Computed values

When post-perovskite MgGeO3 [Cmcm] is calculated with PBEsol, the optical transition energy (median) is 10.19 eV.

When Na2CAs2 [I4/mmm] is calculated with PBEsol, the softest optical mode frequency at q = 0 (negative if unstable) is 20.39 1/cm, the absorption edge at α = 10 μm⁻¹ is 1.027 eV, the spectral reflectance at 589 nm is 25.49 %, the RI at 589 nm is 2.407, the 589 nm extinction coefficient is 1.146 and the RI at 193 nm is 1.776.

We ran HSE12s on TaNb2W4Ti [R-3m] and found that its theoretical band gap is 0.00 eV.

When cubic titanium disulfide (uniaxial ε_[001] = -2.4%, ε_⊥ = 0) is calculated with GFN1-xTB (tight binding), the theoretical E_g (direct) is 0.224 eV.

We ran BEEF-vdW on Al6Se3S2 [R-3m] and found that its density of states within about 0.4 eV of the Fermi energy is 0.260 states/eV per atom.

When CdTa2Mo [P4/mmm] is calculated with PBEsol, the softest optical mode frequency at q = 0 (negative if unstable) is 98.76 1/cm.

When Cs2HgSe2 [C2/m] ((001) biaxial strain, ε = +2.4%) is calculated with HSEsol, the theoretical E_g (direct) is 2.448 eV. As measured, unstrained Cs2HgSe2 (Pbam) has an optical gap of 2.9 eV (powder, diffuse reflectance onset).

We ran r²SCAN on GeBi2S2Te2 [Pmm2] (at a pressure of 1 GPa) and found that its a-axis lattice constant is 5.838 angstrom, its b-axis length is 6.021 angstrom, its length of lattice vector c is 11.94 angstrom, its density ρ is 6.408 g cm⁻³, its mean nearest-neighbour distance is 2.647 angstrom and its shortest bond length from S to its first coordination sphere is 2.267 angstrom.

We ran SevenNet-0 (machine-learned potential) on Zn3Se2Te [P3m1] and found that its volume per atom is 25.5 Å³ per atom.

We ran optB88-vdW on Nb2Mo3Se10 [Cm] ((001) biaxial strain, ε = -3.6%) and found that its density of states within about 0.4 eV of the Fermi energy is 0.310 states/eV per atom.

We ran mTASK on aluminum [Fm-3m] (+3.38% shear, axes [001] and [110]) and found that its density of states within about 0.2 eV of the Fermi energy is 0.286 states/eV per atom and its average Fermi velocity is 17.02 10⁵ m/s.

When Cu7Pb [I4/mmm] is calculated with r²SCAN, the density of states within about 0.2 eV of the Fermi energy is 0.302 states/eV per atom, the Voigt–Reuss–Hill shear modulus is 27.92 GPa, the Young's modulus E in the Hill approximation is 78.01 GPa, the elastic stiffness coefficient c11 is 175.1 GPa, the elastic stiffness coefficient c12 is 83.06 GPa and the elastic stiffness coefficient c13 is 121.8 GPa.

When C8H20Cu2I2N4S4 [P-1] (at a pressure of 2 GPa) is calculated with M06, the theoretical E_g (direct) is 4.002 eV.

When Ir5Au [P4/mmm] is calculated with optPBE-vdW (remark: without LO-TO splitting), the highest optical phonon frequency at Γ is 189 1/cm.

When Ti2Pd3NiGe3 [Amm2] (+3% biaxial strain in the (001) plane, other dimensions held) is calculated with r²SCAN, the mean nearest-neighbour distance is 2.558 angstrom, the shortest bond length from Ge to its first coordination sphere is 2.477 angstrom and the d_max from Ge to its first coordination shell is 2.893 angstrom.

When Cs2Sc2Bi2S [I4/mmm] is calculated with HSE06, the density of states within about 0.2 eV of the Fermi energy is 0.209 states/eV per atom.